Computed values

compound & space group & case & observed & method & remark & result \\
\hline
rammelsbergite (nickel diarsenide) & - & - & volume 16.29 Å³/atom (diffraction) & DFT (PBEsol) & - & average volume per atom 16.0 Å^3/atom \\
alpha-PbO2-type germanium oxide & - & shear strain of +4.5% between the [010] and [100] directions & unstrained GeO2 (rutile, P42/mnm): band gap 4.6 eV & DFT (PBEsol) & - & calculated band gap 1.86 eV \\
BaAg$_{2}$Ge$_{2}$ & I4/mmm & - & - & HSE06 hybrid DFT & - & E$_{f}$ -0.34 eV/atom \\
InBN$_{2}$ & P-4m2 & - & - & DFT (PBEsol) & - & conduction-band effective mass 0.16 m₀ \\
KGaGeSe$_{2}$S$_{2}$ & C2 & - & - & PET-OMAD-S+D3(BJ) (machine-learned potential) & - & bulk modulus B$_{0}$ 22 GPa \\
carobbiite (potassium fluoride) & - & biaxial ε$_{∥}$ = +0.8%, (111) plane & unstrained KF (Fm-3m): volume 19.11 Å³/atom (diffraction) & PBEsol+D3(BJ) & - & average volume per atom 18.0 Å^3/atom \\
wurtzite ZnO & P63mc & - & thermal conductivity 60 W/(m K) (300 K), thermal conductivity 60 W/(m K) (wurtzite, in the basal plane), thermal conductivity 54 W/(m K) (single crystal, along c, 300 K) & DFT (PBEsol) & - & average lattice thermal conductivity at room temperature 47.97 W/(m·K); κ$_{L}$ perpendicular to c at room temperature 46.35 W/(m·K); c-axis phonon thermal conductivity κ$_{ph}$ at room temperature 51.19 W/(m·K); isotopically pure lattice thermal conductivity κ$_{pure}$ at room temperature, averaged over x, y and z 53.06 W/(m·K) \\
MgTaPt$_{2}$ & P4/mmm & - & - & DFT (PBEsol) & without LO-TO splitting & highest Γ-point phonon frequency 296 cm⁻¹ \\
Cu$_{2}$GaAlO$_{4}$ & Pnnm & - & - & PET-OMAD-S (machine-learned potential) & - & bulk modulus B$_{0}$ 171 GPa \\
Zr$_{2}$Ag$_{2}$AlGa & P-6m2 & - & - & DFT (PBEsol) & doubtful: it relaxed to a cell whose proportions differ from the given one's by over 8% & near-Fermi-level density of states (DOS, window half-width ≈ 0.4 eV) 0.632 states/eV per atom; frequency of the highest optical mode at Γ in the computed cell 321.0 cm⁻¹; alloy formation enthalpy from the P-6m2 parent compounds ZrAgAl and ZrAgGa -0.656 meV atom⁻¹ \\
TaWMo2C4 & P2/m & - & - & DFT (PBEsol) & - & lowest q = 0 optical phonon frequency ν$_{opt}$ (minus sign if imaginary) -110.1 cm⁻¹ \\
Cs$_{2}$AuCdI & P4/nmm & - & - & DFT (PBEsol) & without LO-TO splitting & highest Γ-point phonon frequency 133 cm⁻¹ \\